compound	symmetry	method	remark	result	experimental value
MoO₄Sr	#141	r²SCAN	-	density 4.09 g cm⁻³; signed distance to the hull of all other phases (positive above) 39 meV per atom; cohesive energy Ec 5.86 eV per atom	MoO4Sr (I41/a): density 4.662 g/cm³ (298 K)
HgSe	C2/c	optB86b-vdW	-	density 8.62 g cm⁻³	HgSe (zincblende, F-43m): density 8.27 g/cm³
Ni4N	Pm-3m	r²SCAN	-	V/N 10.1 Å³/atom	-
CeNi4Tl	F-43m	r²SCAN	the magnetic order is undecided	largest atom-resolved magnetic moment 0.17 μ_B; Js 0.06 T; modulus of the electron spin polarization P(EF) 4 %; min(E_non-FM) − EFM 1 meV per magnetic atom	-
MnCoB2	Pmn21	r²SCAN	the magnetic order is undecided	largest atom-resolved magnetic moment 2.23 μ_B; Js 0.00 T; modulus of the electron spin polarization P(EF) 0.0 %; min(E_non-FM) − EFM -3 meV per magnetic atom	Co0.5Mn0.5B (alloy, Pnma): saturation moment per atom 0.4245 μB (VSM)
TlOH	P-3m1	evGW0 from r2SCAN	-	smallest direct gap from eigenvalue self-consistent GW0 3.67 eV	-
AuFe₂Mn₂Zn	#129	r²SCAN	-	formation energy from the elements -0.08 eV per atom	-
H₇Hf₄	#215	r²SCAN	-	net magnetic moment μ 0.00 μB per atom	-
AgCoNa₃O₄	#1	r²SCAN	-	density 3.80 g cm⁻³; signed distance to the hull of all other phases (positive above) 119 meV per atom; cohesive energy Ec 3.64 eV per atom	-
Cr₄F₂₄Si₃	#148	r2SCAN+U+rVV10	-	net magnetic moment μ 0.19 μB per atom	-
Bi₂IKO₃	#183	G0W0@r2SCAN (with r2SCAN's spin-orbit coupling added)	-	calculated G0W0+SOC direct band gap 5.22 eV; calculated energy difference between the lowest direct and fundamental quasiparticle gaps (G₀W₀ including spin–orbit coupling) 0.70 eV	-
B₂Ba₂CrO₆	#12	r²SCAN	-	largest atom-resolved magnetic moment 2.99 μ_B; Js 0.00 T; min(E_non-FM) − EFM -4 meV per magnetic atom	-
LaInGaH	P-6m2	r²SCAN	-	density 6.71 g cm⁻³; cohesive energy Ec 3.46 eV per atom; D(EF) 0.04 per eV per atom	-
LiP₂Se₆Y	#146	r2SCAN+D4	-	V/N 25.4 Å³/atom	-
ILi	#62	PBE	-	density 3.18 g cm⁻³; signed distance to the hull of all other phases (positive above) 14 meV per atom; cohesive energy Ec 2.69 eV per atom	ILi (Fm-3m): cohesive energy 536.62 kJ/mol (298 K); ILi (cubic, Fm-3m): density 4.08 g/cm³
PbGd2Se4	I-42d	r²SCAN	-	largest atom-resolved magnetic moment 7.00 μ_B; Js 0.00 T; min(E_non-FM) − EFM -3 meV per magnetic atom	-